## NaLiCu2Se2 (space group P4mm)
LAK results
remark: doubtful: it includes the strain energy of another functional's geometry
enthalpy of formation: -0.7 eV per atom

## KCaCO3F(11-20) (space group P-6m2), 5.2 Å film
WC results
ionisation energy: 5.3 eV

## CdZnSSe(11-20) (space group R3m), 8.0 Å film
HSE06@PBE results
calculated bandgap energy: 2.7 eV
observed: Cd0.5Zn0.5S0.5Se0.5 (wurtzite, P63mc): band gap 2.43 eV (film, 300 K, optical transmission)

## HfTiN2(010) (space group C2/m), 4.6 Å film
GGA-PBE results
mean density of states in a window of roughly ±0.2 eV centred on EF: 0.640 states/eV per atom

## PbGeSSe(100) (space group Pmn21), 6.1 Å film
GGA-PBEsol results
ionisation energy: 4.5 eV

## YScN2(100) (space group P4/nmm), 6.7 Å film
r²SCAN results
average nearest-neighbor distance: 2.161 angstrom
slab thickness between the outermost nuclei: 4.989 angstrom
minimum interatomic distance: 2.113 angstrom

## TaNbN2 (space group P-6m2)
SevenNet-0 (machine-learned potential) results
remark: without LO-TO splitting
maximum zone-center phonon frequency (no LO-TO splitting): 603 cm-1

## RuO2 (space group P42/mnm)
GGA-PBEsol results
mean atomic volume: 10 Å^3/atom
observed: volume 10.45 Å³/atom (diffraction)